First-principles data

| crystal | space group | case | theory | remark | result | experiment |
|---|---|---|---|---|---|---|
| SrAsH | R3m | - | B3PW91 | - | theoretical direct gap Eg,dir 2.771 eV | - |
| WVTe4 | R3m | same cell size and shape as WMoTe4 | TM | - | density of electronic states g(E) within roughly 0.2 eV on either side of the Fermi level 0.211 states/eV per atom; degree of spin polarisation around EF -8.75 %; highest spin magnetic moment among all atomic sites 0.963 μ_B | - |
| ordered InAl0.5Ga0.5BAs3 | P1 | same cell size and shape as In2AlGaB2P6 | PBEsol | - | min. optical phonon freq. at Γ (imag. as negative) 23.43 cm-1 | - |
| CdS | R3m | - | vdW-DF-cx | - | volume 25.1 Å³/atom | CdS (F-43m): volume = 24.81 Å³/atom (diffraction) |
| ZrPdIn2 | P4/mmm | - | PET-MAD-S 1.6 (machine-learned potential) | - | volume 19.6 Å³/atom | - |
| CeCuOTe | P4/nmm | - | mBEEF | - | net magnetic moment μ 0.25 μB/atom | - |
| MoS2 | P42/mnm | - | PBEsol | - | min. optical phonon freq. at Γ (imag. as negative) -60.87 cm-1 | - |
| YAl2InO6 | R-3 | - | SevenNet-l3i5 (machine-learned potential) | - | B0 129 GPa | - |
| Fe3Pt6MnNi2 | C2/m | - | PBEsol | not the ground state | formation energy from the elements -0.19 eV atom⁻¹ | - |
| Mg5Cu | P-62m | - | PBEsol | - | ρ0 × λ (∥ c) 11.62 10⁻¹⁶ Ω m² | - |
| ordered Cd0.5Hg0.25Zn0.25S | Pmm2 | - | r2SCAN+SOC | - | volume 23.8 Å³/atom | - |
| ordered Cs1.25K0.75S0.5Se0.5 | Cm | uniaxial [100] strain of -1.2% | PBEsol | - | total (electronic + ionic) dielectric constant 7.1 | - |